First-principles data

## GaAl5P6 (space group P-4m2)
HSE results
computed band-gap energy: 2.28 eV

## MgC2 (space group P4_2/mnm), -0.8% isotropic strain within the (110) plane
HSE results
computed band-gap energy: 3.73 eV

## α-Zr (space group P6_3/mmc)
TPSS results
computed band-gap energy: 0.00 eV
measured: band gap 0 eV (a metal, no gap)

## ordered MgSiP0.5Sb0.5As (space group C2)
RS-DDH results
computed band-gap energy: 1.52 eV

## ZrGe (space group Cmcm), under biaxial strain of +3% in the (001) plane, other dimensions fixed
OFR2 results
computed band-gap energy: 0.00 eV
measured: unstrained ZrGe (Pnma): band gap 0 eV (metallic, no gap)

## Pb4PtS4Se (space group R-3m)
HSE results
computed band-gap energy: 0.00 eV

## GeSi5 (space group C2/m), at the lattice parameters of SnSi5
GGA-PBEsol results
computed band-gap energy: 0.54 eV

## Au3Li (space group P4/mmm)
BEEF-vdW results
computed band-gap energy: 0.00 eV

## YNi2GeSb (space group Fmm2)
HSE results
computed band-gap energy: 0.00 eV

## Cd2Fe3Si (space group R-3m), +2.4% biaxial strain in the (0001) plane
HSE12s results
computed band-gap energy: 0.00 eV

## MoPdNi4 (space group F-43m)
HSE results
computed band-gap energy: 0.00 eV

## SnHf2SiO8 (space group Cmmm), on the lattice of SnGe2SiO8
evGW@r2SCAN results
computed band-gap energy: 5.18 eV